Simulation summary

[DFT-r2SCAN] rock-salt VO in Fm-3m, #225 (remark: not the ground state; doubtful): ρ_calc = 6.130 g/cm³, average nearest-neighbor distance ⟨dNN⟩ = 2.085 angstrom, a = 4.171 angstrom, avg. NN distance at the O site (6 neighbors) = 2.085 angstrom [experiment: density 5.758 g/cm³, a = 4.081 Å (rock salt)]
[DFT-PBE] ordered Cd0.2Mg0.8Se in I-4m2, #119: ρ_calc = 3.651 g/cm³, average nearest-neighbor distance ⟨dNN⟩ = 2.605 angstrom, a = 4.275 angstrom, unit-cell parameter c = 30.09 angstrom, avg. NN distance at the Mg site (4 neighbors) = 2.599 angstrom
[DFT-PBEsol] AlSbP2I2 in P2/m, #10: ρ_calc = 4.951 g/cm³, average nearest-neighbor distance ⟨dNN⟩ = 2.591 angstrom, a = 4.450 angstrom, b lattice parameter = 3.943 angstrom, unit-cell parameter c = 8.910 angstrom, β (conventional cell) = 94.74 degrees
[DFT-r2SCAN] BaMg2Bi2 in P-3m1, #164: ρ_calc = 5.869 g/cm³, average nearest-neighbor distance ⟨dNN⟩ = 3.078 angstrom, a = 4.875 angstrom, unit-cell parameter c = 8.300 angstrom, avg. NN distance at the Ba site (6 neighbors) = 3.576 angstrom [experiment: density 5.95 g/cm³ (Al2CaSi2 type, X-ray density), a = 4.86, c = 8.22 Å (Al2CaSi2 type, X-ray diffraction)]
[rev-vdW-DF2] TiReS4 in P-6m2, #187: ρ_calc = 5.503 g/cm³, average nearest-neighbor distance ⟨dNN⟩ = 2.415 angstrom, a = 3.280 angstrom, unit-cell parameter c = 11.73 angstrom, avg. NN distance at the Ti site (6 neighbors) = 2.425 angstrom
[DFT-r2SCAN] HfTiTaN3 in P-3m1, #164: ρ_calc = 11.73 g/cm³, average nearest-neighbor distance ⟨dNN⟩ = 2.184 angstrom, a = 3.113 angstrom, unit-cell parameter c = 15.16 angstrom, avg. NN distance at the Ta site (6 neighbors) = 2.198 angstrom
[DFT-PBEsol] Ce2ZrS6 in P-3m1, #164: ρ_calc = 4.842 g/cm³, average nearest-neighbor distance ⟨dNN⟩ = 2.696 angstrom, a = 4.591 angstrom, unit-cell parameter c = 10.59 angstrom, average first-shell bond length around the S site = 2.963 angstrom
[DFT-PBE] CaPbHf2O6 in P4/mmm, #123: ρ_calc = 8.279 g/cm³, average nearest-neighbor distance ⟨dNN⟩ = 2.223 angstrom, a = 4.124 angstrom, unit-cell parameter c = 8.257 angstrom, avg. NN distance at the Hf site (6 neighbors) = 2.063 angstrom
[DFT-PBEsol] Y2CuO4 in I4/mmm, #139: ρ_calc = 5.998 g/cm³, average nearest-neighbor distance ⟨dNN⟩ = 2.092 angstrom, a = 3.826 angstrom, unit-cell parameter c = 11.55 angstrom, avg. NN distance at the Y site (4 neighbors) = 2.226 angstrom [experiment: a = 3.86, c = 11.72 Å (powder, X-ray diffraction)]
[DFT-PBEsol] YH3 in Fm-3m, -2.4% biaxial strain in the (001) plane: ρ_calc = 4.625 g/cm³, average nearest-neighbor distance ⟨dNN⟩ = 2.207 angstrom, d_min(H–first shell) = 2.207 angstrom, longest H–X distance (X = first-shell neighbor) = 2.207 angstrom, out-of-plane strain ε⊥ for the (001) orientation = 4.425 % [experiment: unstrained YH3 (hexagonal close-packed): density 3.946 g/cm³ (X-ray density)]
[DFT-PBE] AlAg in Pm-3m, #221: ρ_calc = 6.606 g/cm³, average nearest-neighbor distance ⟨dNN⟩ = 2.803 angstrom, a = 3.236 angstrom, closest interatomic contact involving silver = 2.803 angstrom
[rVV10] TiSTe in P3m1, #156: ρ_calc = 4.832 g/cm³, average nearest-neighbor distance ⟨dNN⟩ = 2.594 angstrom, a = 3.613 angstrom, unit-cell parameter c = 25.23 angstrom, average first-shell bond length around the Ti site = 2.561 angstrom
[PBE+D3(BJ)] monoclinic InSe in C2/m, #12: ρ_calc = 6.211 g/cm³, average nearest-neighbor distance ⟨dNN⟩ = 2.689 angstrom, a = 11.89 angstrom, b lattice parameter = 4.140 angstrom, unit-cell parameter c = 4.503 angstrom, β (conventional cell) = 110.8 degrees [experiment: InSe (phase not stated): density 5.55 g/cm³]
[rVV10] ReAu2Cl6 in R-3, #148 (remark: not the ground state): ρ_calc = 6.198 g/cm³, average nearest-neighbor distance ⟨dNN⟩ = 2.423 angstrom, a = 6.519 angstrom, unit-cell parameter c = 17.31 angstrom, avg. NN distance at the Au site (3 neighbors) = 2.520 angstrom
[rev-vdW-DF2] Zn3CSe in R32, #155: ρ_calc = 5.673 g/cm³, average nearest-neighbor distance ⟨dNN⟩ = 2.161 angstrom, a = 6.114 angstrom, unit-cell parameter c = 15.57 angstrom, avg. NN distance at the Se site (3 neighbors) = 2.433 angstrom
[DFT-PBE] NaCl-type HfC, +1.5% biaxial strain parallel to (110): ρ_calc = 12.25 g/cm³, average nearest-neighbor distance ⟨dNN⟩ = 2.337 angstrom, d_min(Hf–first shell) = 2.337 angstrom, longest Hf–X distance (X = first-shell neighbor) = 2.363 angstrom, out-of-plane strain ε⊥ for the (110) orientation = -0.741 % [experiment: unstrained HfC (Fm-3m): density 12.6 g/cm³ (theoretical density)]
[DFT-PBE] ordered InAs0.25P0.75 in P-43m, #215: ρ_calc = 4.785 g/cm³, average nearest-neighbor distance ⟨dNN⟩ = 2.598 angstrom, a = 6.015 angstrom, avg. NN distance at the In site (4 neighbors) = 2.605 angstrom
[DFT-r2SCAN] BaSrTi2O6 in Fm-3m, #225, [110] axis strained uniaxially by +0.5%: ρ_calc = 5.567 g/cm³, average nearest-neighbor distance ⟨dNN⟩ = 2.143 angstrom, d_min(O–first shell) = 1.976 angstrom, longest O–X distance (X = first-shell neighbor) = 1.983 angstrom, mean ε_trans = -0.113 %
[DFT-PBEsol] SrSnNCl in R3m, #160: ρ_calc = 4.811 g/cm³, average nearest-neighbor distance ⟨dNN⟩ = 2.577 angstrom, a = 3.644 angstrom, unit-cell parameter c = 23.03 angstrom, avg. NN distance at the Sr site (6 neighbors) = 2.711 angstrom
[DFT-r2SCAN] Nb2RuAg in P4/mmm, #123: ρ_calc = 9.789 g/cm³, average nearest-neighbor distance ⟨dNN⟩ = 2.763 angstrom, a = 2.902 angstrom, unit-cell parameter c = 7.952 angstrom, avg. NN distance at the Ag site (12 neighbors) = 2.970 angstrom
[r2SCAN+D3(BJ)] NbSnS4 in P-6m2: ρ_calc = 4.479 g/cm³, average nearest-neighbor distance ⟨dNN⟩ = 2.536 angstrom, a = 3.453 angstrom, unit-cell parameter c = 12.20 angstrom, avg. NN distance at the Nb site (6 neighbors) = 2.505 angstrom
[DFT-PBEsol] ordered Sc0.6Al0.4N in I4/mmm, #139: ρ_calc = 4.238 g/cm³, average nearest-neighbor distance ⟨dNN⟩ = 2.042 angstrom, a = 3.088 angstrom, unit-cell parameter c = 21.28 angstrom, avg. NN distance at the Al site (6 neighbors) = 2.119 angstrom
[DFT-r2SCAN] Pb2SSe in R-3m: ρ_calc = 7.778 g/cm³, average nearest-neighbor distance ⟨dNN⟩ = 3.020 angstrom, a = 4.297 angstrom, unit-cell parameter c = 21.04 angstrom, avg. NN distance at the Pb site (6 neighbors) = 3.039 angstrom
[rev-vdW-DF2] TaPbCSn in P3m1: ρ_calc = 10.64 g/cm³, average nearest-neighbor distance ⟨dNN⟩ = 2.421 angstrom, a = 3.352 angstrom, unit-cell parameter c = 16.64 angstrom, average first-shell bond length around the Ta site = 2.976 angstrom
[DFT-PBE] Sc2InGaN4 in P3m1, P3m1 order with 10% unlike pairs: ρ_calc = 4.811 g/cm³, average nearest-neighbor distance ⟨dNN⟩ = 2.071 angstrom, a = 3.471 angstrom, unit-cell parameter c = 21.87 angstrom
[DFT-PBE] Mg2GeCo3O6 in P3m1: ρ_calc = 5.377 g/cm³, average nearest-neighbor distance ⟨dNN⟩ = 2.139 angstrom, a = 3.030 angstrom, unit-cell parameter c = 15.30 angstrom, avg. NN distance at the Ge site (6 neighbors) = 2.348 angstrom
[DFT-PBE] In2Al2NSb3 in Pmm2, #25: ρ_calc = 5.192 g/cm³, average nearest-neighbor distance ⟨dNN⟩ = 2.422 angstrom, a = 4.030 angstrom, b lattice parameter = 8.745 angstrom, unit-cell parameter c = 6.015 angstrom, avg. NN distance at the N site (4 neighbors) = 2.196 angstrom
[DFT-PBEsol] PtAgCu2 in Pmm2, #25: ρ_calc = 12.88 g/cm³, average nearest-neighbor distance ⟨dNN⟩ = 2.629 angstrom, a = 2.767 angstrom, b lattice parameter = 4.252 angstrom, unit-cell parameter c = 4.713 angstrom, avg. NN distance at the Pt site (12 neighbors) = 2.685 angstrom
[DFT-r2SCAN] MgNi4S6 in R-3, #148: ρ_calc = 4.649 g/cm³, average nearest-neighbor distance ⟨dNN⟩ = 2.317 angstrom, a = 5.873 angstrom, unit-cell parameter c = 16.19 angstrom, avg. NN distance at the Ni site (6 neighbors) = 2.357 angstrom
[DFT-r2SCAN] cubic Rb3Bi in Fm-3m, #225, [110] axis strained uniaxially by +0.8%: ρ_calc = 4.221 g/cm³, average nearest-neighbor distance ⟨dNN⟩ = 3.897 angstrom, d_min(Rb–first shell) = 3.896 angstrom, longest Rb–X distance (X = first-shell neighbor) = 3.910 angstrom, mean ε_trans = -0.231 % [experiment: unstrained Rb3Bi (cubic, Fm-3m): density 4.27 g/cm³ (X-ray density)]
[DFT-r2SCAN] Nb2CS MAX phase: ρ_calc = 6.919 g/cm³, average nearest-neighbor distance ⟨dNN⟩ = 2.311 angstrom, a = 3.323 angstrom, unit-cell parameter c = 11.54 angstrom, avg. NN distance at the Nb site (3 neighbors) = 2.205 angstrom [experiment: a = 3.299 Å (293 K, powder XRD)]
[DFT-PBEsol] MgSi2 in P-3m1, #164: ρ_calc = 2.340 g/cm³, average nearest-neighbor distance ⟨dNN⟩ = 2.525 angstrom, a = 3.687 angstrom, unit-cell parameter c = 4.851 angstrom, avg. NN distance at the Mg site (6 neighbors) = 2.870 angstrom